{"formula": "Y8MgNi3F32", "sg": "C2/m", "xc": "r²SCAN+U", "compression modulus [GPa]": 97}
{"formula": "ZrSiS", "sg": "P4/nmm", "xc": "r²SCAN+rVV10", "calculated energy band gap [eV]": 0.00, "experimental value": "band gap = 0 eV (tetragonal layered, metallic, no gap)"}
{"formula": "Zn2VN3", "sg": "Cmc2_1", "xc": "a fit to the RPA's screening (on r²SCAN's bands)", "screening wavenumber [Å⁻¹]": 1.41}
{"formula": "BiSb", "sg": "R3m", "xc": "r²SCAN+D4", "volumetric mass density [g cm⁻³]": 8.21, "decomposition energy ΔEd (compound minus competing phases) [meV per atom]": -9, "experimental value": "BiSb (R-3m): density = 8.392 g/cm³ (284.15 K, specific gravity of Bi-Sb alloy)"}
{"formula": "HfAsTe(011) surface", "sg": "Immm", "xc": "DFT-r2SCAN", "work function φ [eV]": 5.01}
{"formula": "YTl2(131) surface", "sg": "Cmmm", "xc": "DFT-r2SCAN", "work function φ [eV]": 3.77}
{"formula": "Cs2AgScCl6", "sg": "Fm-3m", "xc": "r²SCAN+rVV10", "net magnetization [μ_B/atom]": 0.00}
{"formula": "YNiZn", "sg": "P-62m", "case": "(20-21) surface, no spin", "xc": "DFT-r2SCAN", "surface energy per unit area [J/m²]": 1.33}
{"formula": "ordered CaTe0.75S0.25", "sg": "P4/mmm", "xc": "r²SCAN+rVV10", "shear modulus μ [GPa]": 30, "E-modulus [GPa]": 73}
{"formula": "KSbS2", "sg": "C2/c", "xc": "the study of doping limits (r²SCAN, against HSE06's band edges)", "n-type doping limit below the CBM [eV]": 0.45}
{"formula": "Na2SnSe3", "sg": "P2_1/c", "xc": "r²SCAN+rVV10", "degree of elongation of the equilibrium particle shape": 1.23, "Wulff shape flatness": 1.17, "largest {hkl} Wulff area fraction [%]": 34, "area-weighted mean surface energy from the Wulff construction [J/m²]": 0.312, "formation energy E_f of 5 nm NPs [eV atom⁻¹]": -0.848, "equilibrium morphology sphericity": 0.87}
{"formula": "YTa(PO4)2(SeO4)", "sg": "Cc", "xc": "DFT-r2SCAN", "V/N [A^3/atom]": 15.9}